Simulation summary

DFT-r2SCAN predicts that La5SbBi4 (I4/m) (-1% uniaxial strain along [001]) has a density of states N(E) averaged over approximately EF ± 0.2 eV of 0.076 states/eV per atom, an energy relative to the unstrained structure of 1.468 meV per atom and a tension-positive uniaxial stress of -1.280 GPa.
rev-vdW-DF2 predicts that MgScAl6 (P4/mmm) (+1% biaxial strain in the (001) plane) has a density of states N(E) averaged over approximately EF ± 0.2 eV of 0.439 states/eV per atom and a mean in-plane stress σ∥ (positive = tensile) of 1.528 GPa.
DFT (LDA) gives trigonal In4NAs3 (P3m1) (under uniaxial strain of +3% in the [0001] direction) a density of states N(E) averaged over approximately EF ± 0.2 eV of 0.127 states/eV per atom.
MVS gives Heusler-type trimanganese silicide (biaxial ε∥ = +1%, (001) plane) a density of states N(E) averaged over approximately EF ± 0.2 eV of 0.677 states/eV per atom, an average band velocity magnitude at EF of 1.907 10⁵ m/s, a spin polarization near the Fermi level of 56.00 % and a maximum site-projected spin moment of 2.660 Bohr magnetons. When Mn3Si (Fm-3m) is measured, the ordered moment is 1.72 μB (for Mn, the larger of two Mn sites' moments, at a low temperature, by neutron diffraction, on a single crystal).
DFT-r2SCAN predicts that orthorhombic InZnY2 (Imm2) has a density of states N(E) averaged over approximately EF ± 0.2 eV of 0.705 states/eV per atom, an average band velocity magnitude at EF of 3.212 10⁵ m/s and an energy per atom referenced to the P4/mmm structure of 102.4 meV per atom.
DFT-PBEsol gives tetragonal Co4MoTi5 (P4/mmm) (biaxial ε∥ = +0.75%, (001) plane) a density of states N(E) averaged over approximately EF ± 0.2 eV of 1.018 states/eV per atom, an energy relative to the unstrained structure of 1.330 meV per atom and a mean in-plane stress σ∥ (positive = tensile) of 2.561 GPa.
DFT-PBEsol predicts that hexagonal Co7Rh (P-6m2) (biaxial ε∥ = -1.2%, (11-20) plane) has a density of states N(E) averaged over approximately EF ± 0.2 eV of 0.978 states/eV per atom, a spin polarization near the Fermi level of -33.24 %, a maximum site-projected spin moment of 1.738 Bohr magnetons, an energy relative to the unstrained structure of 4.277 meV per atom and a mean in-plane stress σ∥ (positive = tensile) of -5.260 GPa.
PBEsol+SOC gives tetragonal Co7Cr (P4/mmm) (remark: doubtful) a density of states N(E) averaged over approximately EF ± 0.2 eV of 1.232 states/eV per atom, a maximum site-projected spin moment of 1.677 Bohr magnetons and a maximum absolute local orbital moment of 0.072 Bohr magnetons.
HSE12s gives trigonal Pt2TiSi6 (P-3m1) a density of states N(E) averaged over approximately EF ± 0.2 eV of 0.334 states/eV per atom.
HLE17 gives monoclinic Cd3Ag2Au4 (C2/m) (biaxial ε∥ = -0.8%, (010) plane) a density of states N(E) averaged over approximately EF ± 0.2 eV of 0.284 states/eV per atom.
SOGGA11 gives D0a Ni3Mo ((010) plane strained biaxially by +2.4%, remaining dimensions unchanged) a density of states N(E) averaged over approximately EF ± 0.2 eV of 0.787 states/eV per atom.
DFT-PBEsol gives trigonal IrCo2TiSi5 (P3m1) (biaxial ε∥ = +1%, (0001) plane) a density of states N(E) averaged over approximately EF ± 0.2 eV of 0.532 states/eV per atom, an energy relative to the unstrained structure of 1.948 meV per atom and a mean in-plane stress σ∥ (positive = tensile) of 2.300 GPa.
WC gives tetragonal LuYSb (P4/nmm) a density of states N(E) averaged over approximately EF ± 0.2 eV of 0.758 states/eV per atom.
r²SCAN+SOC gives rhombohedral PbMo3Nb3Ge (R3) (under uniaxial strain of +3% in the [0001] direction) a density of states N(E) averaged over approximately EF ± 0.2 eV of 0.424 states/eV per atom.
DFT-r2SCAN gives monoclinic Au5Ir (C2/m) a density of states N(E) averaged over approximately EF ± 0.2 eV of 0.423 states/eV per atom, a spin polarization near the Fermi level of -10.39 % and a maximum site-projected spin moment of 0.656 Bohr magnetons.
rVV10 predicts that La3Te4 (R-3m) (on the lattice of La3Se4) has a density of states N(E) averaged over approximately EF ± 0.2 eV of 0.357 states/eV per atom, a polycrystalline shear modulus in the Voigt-Reuss-Hill approximation of 19.30 GPa, a modulus of elasticity (Hill average) of 53.48 GPa, a c11 of 103.2 GPa, a c12 of 52.41 GPa and a c13 of 74.11 GPa.